Experiment gives AlRu (Pm-3m) a volume of 13.39 Å³/atom (diffraction). We ran PBE on CsCl-type AlRu and found that its mean atomic volume is 13.6 Å³ per atom. When Br2 Cu1 O2 Sr2 (I4/mmm, No. 139) ((100)-plane biaxial strain: +2.4%) is calculated with PBE+D3(BJ), the electronic density of states near the Fermi level (within about 0.2 eV) is 0.135 states/eV per atom, the E(ε) − E(0) is 4.783 meV atom⁻¹ and the mean in-plane stress σ∥ (positive = tensile) is 1.740 GPa. We ran PET-OMat-S (machine-learned potential) on Hf1 O4 Sn1 (P-4m2, No. 115) and found that its mean atomic volume is 11.7 Å³ per atom. We ran PBEsol on cubic perovskite SrVO3 ((111)-plane biaxial strain: +0.5%) and found that its electronic density of states near the Fermi level (within about 0.2 eV) is 0.314 states/eV per atom, its max. atomic spin moment ms is 0.002 μ_B, its E(ε) − E(0) is 0.650 meV atom⁻¹ and its mean in-plane stress σ∥ (positive = tensile) is 1.974 GPa. We ran PBE on Hf1 O6 Pb2 Sn1 (R3m, No. 160) (remark: doubtful) and found that its directionally averaged hole effective mass (harmonic mean) is 1.797 m0. We ran LDA on Ag2 S1 (Fm-3m, No. 225) (remark: without LO-TO splitting) and found that its highest-frequency Γ mode without LO–TO splitting is 86 1/cm. When Ge1 O8 Si1 Sn2 (Cmmm, No. 65) (uniaxial strain ε = +2.4% along [001]) is calculated with HSE06@PBE, the theoretical minimum direct band gap is 3.125 eV. When Pt3HgO6 (Cmmm) is calculated with r²SCAN (remark: doubtful: the gap is so narrow that the bands may be inverted), the directionally averaged hole effective mass (harmonic mean) is 0.571 m0. When Ge5SiN8 (Pm) (-1% biaxial strain in the (100) plane) is calculated with HSEsol, the theoretical band gap Eg is 4.06 eV. When La2Mn3AuSi4 (P-4m2) (+1.5% biaxial strain in the (001) plane) is calculated with LDA, the a-axis lattice constant is 4.115 Å, the cell length c is 9.970 Å, the density is 7.396 g/cm^3, the mean nearest-neighbor separation is 2.542 Å, the shortest bond length from Si to its first coordination sphere is 2.325 Å and the distance from silicon to the furthest atom in its first coordination sphere is 2.556 Å. When Ge3 Si2 Sn1 (I-4m2, No. 119) ([100]–[001] shear strain: +2.4%) is calculated with PBE, the E(ε) − E(0) is 2.347 meV atom⁻¹ and the shear stress τ is 1.277 GPa. We ran PBE+U on MnBi2O6 (P42/mnm) and found that its mean atomic volume is 13.7 Å³ per atom. We ran PW91 on C2 Ta1 Zr1 (R-3m, No. 166) and found that its electronic density of states near the Fermi level (within about 0.4 eV) is 0.282 states/eV per atom. When Ba1 In1 Pt1 (P-6m2, No. 187) is calculated with PBE (remark: without LO-TO splitting), the highest-frequency Γ mode without LO–TO splitting is 150 1/cm. We ran PET-MAD-S 1.6 (machine-learned potential) on a two-dimensional structure of Re1 S1 Se1 and found that its lowest Γ-point phonon frequency excluding acoustic modes (imaginary reported as negative) is 184.9 1/cm. We ran PBE on O6 Pb2 Ti1 Zr1 (P4/mmm, No. 123) and found that its theoretical minimum direct band gap is 1.750 eV. When Ba1 O6 Sr1 Zr2 (Cmcm, No. 63) ((001)-plane biaxial strain: -0.8%) is calculated with r²SCAN, the E(ε) − E(0) is 2.016 meV atom⁻¹ and the mean in-plane stress σ∥ (positive = tensile) is -2.543 GPa. We ran EAM (force field) on Ag1 Co1 (P-6m2, No. 187) and found that its lowest Γ-point phonon frequency excluding acoustic modes (imaginary reported as negative) is 107.3 1/cm. We ran LAK on perovskite GdScO3 ((001)-plane biaxial strain: +3%) and found that its magnetic moment per atom is 1.40 Bohr magnetons per atom. When Cu2 Ga1 Mn1 Se4 (I-4, No. 82) (uniaxially strained by +1% along [001], zero transverse strain) is calculated with LDA, the magnetic moment per atom is 0.50 Bohr magnetons per atom. When ScInAl2N4 (I-4) (-3% biaxial strain in the (001) plane, other dimensions held) is calculated with PBEsol, the E(ε) − E(0) is 28.28 meV atom⁻¹ and the mean in-plane stress σ∥ (positive = tensile) is -12.65 GPa. We ran PBE on N8 Si3 Zr3 (R3, No. 146) and found that its density is 4.634 g/cm^3, its mean nearest-neighbor separation is 1.814 Å, its a-axis lattice constant is 9.299 Å, its cell length c is 6.746 Å and its average distance from the Si site to its 4 nearest neighbors is 1.785 Å. We ran LDA on Cd4 Se1 Te3 (P-43m, No. 215) (remark: without LO-TO splitting) and found that its highest-frequency Γ mode without LO–TO splitting is 174 1/cm. We ran PET-OMat-S (machine-learned potential) on CoFe (R-3m) and found that its relative total energy (P2/c phase taken as zero) is 56.90 meV atom⁻¹. When GeO2 (P42/mnm) is measured, the band gap is 4.68 eV (rutile). We ran WC on rutile GeO2 (P42/mnm, No. 136) and found that its theoretical minimum direct band gap is 1.118 eV. We ran PBEsol on Ge1 O6 Si1 Ti1 (P2, No. 3) ((001)-plane biaxial strain: -2%) (remark: doubtful) and found that its directionally averaged hole effective mass (harmonic mean) is 2.821 m0. When Al1 Bi1 O3 (R3m, No. 160) (7.5 GPa) is calculated with PET-MAD-S 1.6 (machine-learned potential), the mean atomic volume is 10.6 Å³ per atom. When Hf1 O5 W1 (C2/m, No. 12) (Cm configuration, 71% heteroatomic pairs) is calculated with PBEsol, the density is 7.479 g/cm^3, the mean nearest-neighbor separation is 1.887 Å, the a-axis lattice constant is 7.711 Å, the lattice parameter b is 7.798 Å, the cell length c is 6.831 Å and the conventional unit-cell parameter β is 107.0 degrees. We ran GW (G₀W₀@PBE) on Ge1 O4 Ti1 (Cmmm, No. 65) ((010)-plane biaxial strain: -0.5%) and found that its theoretical minimum direct band gap is 2.925 eV. We ran PET-OMAD-S (machine-learned potential) on Mo1 O6 Te1 (P4mm, No. 99) (lattice fixed to that of WMoO6) (remark: without LO-TO splitting) and found that its highest-frequency Γ mode without LO–TO splitting is 1007 1/cm. We ran LDA on Hf1 O8 Si2 Sn1 (Imm2, No. 44) and found that its directionally averaged hole effective mass (harmonic mean) is 1.569 m0. We ran MACE-MPA-0 (machine-learned potential) on Co1 Ge6 Ni1 Ru1 (P3m1, No. 156) and found that its Hill shear modulus is 30.90 GPa, its isotropic Young's modulus in the Voigt–Reuss–Hill (VRH) scheme is 85.44 GPa, its C11 is 155.3 GPa, its C12 is 98.43 GPa, its C13 is 103.7 GPa and its C33 is 172.0 GPa.